First-principles data

* BaSrZrTiO6 (space group Pmm2): PW91 m_e* 0.61 mₑ
* SrKCO3F (space group No. 187), -1% biaxial strain in the (0001) plane: DFT-PBEsol m_e* 0.59 mₑ
* Mg4HfTiO8 (space group P2221): DFT-r2SCAN (remark: doubtful) m_e* 5.25 mₑ
* Sn2AsF (space group Pmn21): DFT (LDA) (remark: doubtful: the gap is so narrow that the bands may be inverted) m_e* 0.18 mₑ
* Mn2OS (space group No. 115): RPBE (remark: doubtful) m_e* 1.12 mₑ
* BiNaO2 (space group No. 15), -0.75% uniaxial strain along [001]: PBE+D4 m_e* 0.36 mₑ
* Pb2STe (space group Pmm2): DFT-r2SCAN m_e* 0.22 mₑ
* Al3AsSb2 (space group No. 44): DFT (LDA) m_e* 0.36 mₑ
* PtZrS4 (space group No. 10), -1.5% uniaxial strain along [010]: PBE+D3(BJ) m_e* 0.44 mₑ
* BPO4 (space group No. 23), +3% uniaxial strain along [100], other dimensions held: PBE+D3(BJ) m_e* 0.59 mₑ
* Sc2YGa3N6 (space group Cm): DFT-PBE m_e* 0.18 mₑ
* ordered Ba0.5Sr0.5TiO3 (space group No. 123): rev-vdW-DF2 m_e* 0.58 mₑ
* Al2GaPAs2 (space group No. 8), -0.75% biaxial strain in the (001) plane: AM05 m_e* 0.33 mₑ
* BiCuK2Cl6 (space group No. 225): r²SCAN+D3(BJ) m_e* 0.39 mₑ
* ordered SnS0.5Se0.5 (space group No. 31): rVV10 m_e* 0.21 mₑ
* Al2GaYN4 (space group No. 12): LAK (remark: doubtful: it relaxed to a cell whose proportions differ from the given one's by over 8%) m_e* 0.28 mₑ
* CaSrAsI (space group No. 25): DFT-PBEsol m_e* 0.27 mₑ
* hexagonal CdTe: DFT-PBE m_e* 0.05 mₑ; vs lab value: CdTe (F-43m): electron mass 0.096 m_e
* BAl3P2As2 (space group No. 156): r²SCAN+D3(BJ) m_e* 0.17 mₑ
* NbLaBa2O6 (space group No. 12), -3.6% biaxial strain in the (001) plane, other dimensions held: PW91 m_e* 0.77 mₑ
* MoV2O8, nanosheet, +1% uniaxial strain along a shortest lattice vector, other dimensions held: DFT-PBE m_e* 0.92 mₑ
* KI (space group No. 221): DFT-PBE m_e* 0.30 mₑ; vs lab value: KI (Fm-3m): electron mass 0.4 m_e (band mass, cyclotron resonance)
* CdZnF4, sheet: DFT-PBEsol m_e* 0.56 mₑ
* Sn3ZrO8 (space group No. 3), on the lattice of Sn3GeO8: DFT-PBEsol m_e* 0.33 mₑ